MgZnO2 (space group No. 166) (+2% uniaxial deformation along [1-100]) was studied in PBE, where its calculated VBM–CBM gap equals 2.33 eV. Experiment gives Mg0.5Zn0.5O (alloy) a band gap of 4.5 eV (film).
Within LDA, Zn5Se2Te3 (space group No. 119) (+1.5% uniaxial deformation along [001]) is found to have a calculated direct band gap of 0.997 eV.
Within PBEsol, Sr2RuTaO6 (space group No. 123) (+0.75% uniaxial deformation along [110]) is found to have a calculated VBM–CBM gap of 0.00 eV.
Within r²SCAN, Si5C7 (space group Cm) (+0.5% biaxial strain in the (010) plane) is found to have an atomic volume of 10.6 Å^3/atom.
CsAuC2N2 (space group R-3) was studied in PBE (remark: doubtful), where its hole effective mass (harmonic mean over directions) equals 2.671 m₀.
SrTiO3 (space group No. 221) (constrained to the SrMnO3 lattice) was studied in HSE06, where its calculated VBM–CBM gap equals 3.54 eV. Experiment gives unstrained SrTiO3 (Pm-3m) a band gap of 3.2 eV (powder, photoelectrochemical photocurrent spectrum).
Within CHGNet 0.3.0 (machine-learned potential), Zr3TiZn8 (space group No. 160) (+1.5% uniaxial deformation along [0001]) is found to have an atomic volume of 16.6 Å^3/atom.
ZrTi6N7 (space group No. 12) ((001) in-plane biaxial strain of -1.6%) was studied in GFN1-xTB (tight binding), where its strain-induced change in total energy equals 5.708 meV per atom and its average of the two in-plane principal stresses (tension taken as positive) equals -7.158 GPa.